{"formula": "ordered Cd0.5Hg0.5Te(110)", "sg": "I-42d", "case": "d_slab = 6.9 Å", "xc": "BLYP", "computed minimum direct band gap [eV]": 1.265}
{"formula": "CdSnO3", "sg": "P21/m", "case": "(010) surface, 9.8 Å film", "xc": "HSE06", "computed minimum direct band gap [eV]": 2.419, "measured": "bulk CdSnO3 (Pnma): band gap 3.0 eV (powder)"}